compound  space group  system  method  remark  result  observed
MgZnCl4  P2/m, #10  -  PBEsol+D3  -  lowest optical phonon frequency at Γ (imaginary shown as negative) 93.39 cm^-1  -
Al2Se2ClBr  Pmm2, #25  -  PBE+D3(BJ)  -  lowest optical phonon frequency at Γ (imaginary shown as negative) 64.57 cm^-1; one-third of the trace of the high-frequency dielectric tensor 5.620; isotropically averaged refractive index n(λ → ∞) 2.371  -
CdZnAsI  R3m  -  PBEsol+D3  -  lowest optical phonon frequency at Γ (imaginary shown as negative) 39.50 cm^-1  -
ZrTiN2  P4/mmm, #123  -  optB88-vdW  -  lowest optical phonon frequency at Γ (imaginary shown as negative) 217.0 cm^-1  -
B2 ScAl  -  -2.4% (001) biaxial strain  PBEsol  doubtful: differences from other cells or methods may come from unequal k-meshes, smearings or other settings  lowest optical phonon frequency at Γ (imaginary shown as negative) 291.5 cm^-1  -
cubic perovskite potassium tantalate  -  +1.6% (111) biaxial strain  r²SCAN  -  lowest optical phonon frequency at Γ (imaginary shown as negative) -96.00 cm^-1  -
CaPbZr2O6  Pmm2, #25  -  MACE-MPA-0 (machine-learned potential)  -  lowest optical phonon frequency at Γ (imaginary shown as negative) 36.28 cm^-1  -
rhombohedral Al4C3  R-3m  -1.5% biaxial strain in the (0001) plane  PBEsol  -  lowest optical phonon frequency at Γ (imaginary shown as negative) 165.6 cm^-1; one-third of the trace of the high-frequency dielectric tensor 8.002; isotropically averaged refractive index n(λ → ∞) 2.829  unstrained Al4C3 (R-3m): refractive index = 2.7 (at 589 nm, single value)
In2Ga3As5  I-4m2  +1.5% uniaxial strain along [110]  MACE-MPA-0 (machine-learned potential)  -  lowest optical phonon frequency at Γ (imaginary shown as negative) 48.09 cm^-1  -
copper cobalt sulfide (CuCo2S4)  Fd-3m, #227  at 2.5 gigapascals  CHGNet 0.3.0 (machine-learned potential)  -  lowest optical phonon frequency at Γ (imaginary shown as negative) 110.4 cm^-1  -
anatase-type tin dioxide  -  -  r²SCAN  -  lowest optical phonon frequency at Γ (imaginary shown as negative) 153.2 cm^-1; one-third of the trace of the high-frequency dielectric tensor 3.773; isotropically averaged refractive index n(λ → ∞) 1.942  SnO2 (rutile, P42/mnm): electronic permittivity = 4, refractive index = 2.006
TaZr2C2N  P3m1, #156  -  PET-OMAD-S (machine-learned potential)  -  lowest optical phonon frequency at Γ (imaginary shown as negative) 111.9 cm^-1  -
wurtzite beryllium selenide  -  +1.5% (0001) biaxial strain  PBEsol  -  lowest optical phonon frequency at Γ (imaginary shown as negative) 94.80 cm^-1; one-third of the trace of the high-frequency dielectric tensor 6.087  unstrained BeSe (F-43m): electronic permittivity = 6.1
Co2Ni3Si10  R-3m  -  MACE-MPA-0 (machine-learned potential)  -  lowest optical phonon frequency at Γ (imaginary shown as negative) 62.56 cm^-1  -
KRbAu2  Fm-3m, #225  ε_biax = -2.4% in the (001) plane, all other strains zero  PBEsol+D3  -  lowest optical phonon frequency at Γ (imaginary shown as negative) 57.31 cm^-1  -
silicon disulfide (SiS2)  P2_1/c, #14  -  PBE+D3(BJ)  -  lowest optical phonon frequency at Γ (imaginary shown as negative) 80.36 cm^-1; one-third of the trace of the high-frequency dielectric tensor 4.798; isotropically averaged refractive index n(λ → ∞) 2.190  -
WO3  Pm-3m  +1.5% biaxial strain in the (110) plane, other dimensions held  PBE  -  lowest optical phonon frequency at Γ (imaginary shown as negative) -337.2 cm^-1  -
ZrSi5C2Ge4  Cm, #8  -  PET-OMat-S (machine-learned potential)  -  lowest optical phonon frequency at Γ (imaginary shown as negative) 44.44 cm^-1  -
Cs2O6IBr  Cm  -  PBEsol  -  lowest optical phonon frequency at Γ (imaginary shown as negative) 52.09 cm^-1; one-third of the trace of the high-frequency dielectric tensor 3.338; isotropically averaged refractive index n(λ → ∞) 1.827  -
VNi5Co4  P4/mmm, #123  -  PET-OMat-S (machine-learned potential)  -  lowest optical phonon frequency at Γ (imaginary shown as negative) 86.94 cm^-1  -
Ti7C3N4  I4mm  -  PET-OMat-S (machine-learned potential)  -  lowest optical phonon frequency at Γ (imaginary shown as negative) 120.4 cm^-1  -
TiTaCu6  Pmm2, #25  -  PET-MAD-S 1.6 (machine-learned potential)  -  lowest optical phonon frequency at Γ (imaginary shown as negative) 90.16 cm^-1  -
gamma-indium monoselenide  -  at 4.5 gigapascals  vdW-DF2  -  lowest optical phonon frequency at Γ (imaginary shown as negative) 38.83 cm^-1  -
Ti2CoCu  P4/mmm  -  SevenNet-0 (machine-learned potential)  -  lowest optical phonon frequency at Γ (imaginary shown as negative) 103.6 cm^-1  -
ZnSnGe2O7  C2, #5  -  MACE-MPA-0 (machine-learned potential)  -  lowest optical phonon frequency at Γ (imaginary shown as negative) -55.25 cm^-1  -
Mg3CdO4  Pm-3m, #221  -  PBE  -  lowest optical phonon frequency at Γ (imaginary shown as negative) 138.9 cm^-1  -
rock-salt AgBr  Fm-3m  +0.5% biaxial strain in the (111) plane  PBEsol  -  lowest optical phonon frequency at Γ (imaginary shown as negative) 84.61 cm^-1  -
Mg2Zn2S3Se  P3m1, #156  -  SevenNet-0 (machine-learned potential)  -  lowest optical phonon frequency at Γ (imaginary shown as negative) 49.80 cm^-1  -
Ga2SeS  -  freestanding sheet  PBEsol+D3(BJ)-ATM+SOC  -  lowest optical phonon frequency at Γ (imaginary shown as negative) 60.56 cm^-1  -
ThGa2  I4_1/amd, #141  -  MACE-MPA-0 (machine-learned potential)  -  lowest optical phonon frequency at Γ (imaginary shown as negative) 56.69 cm^-1  -
Hf3NbN2  Amm2, #38  -  MACE-MPA-0 (machine-learned potential)  -  lowest optical phonon frequency at Γ (imaginary shown as negative) 22.07 cm^-1  -
theta-tantalum nitride  P-6m2, #187  -  PBEsol  -  lowest optical phonon frequency at Γ (imaginary shown as negative) 533.9 cm^-1  -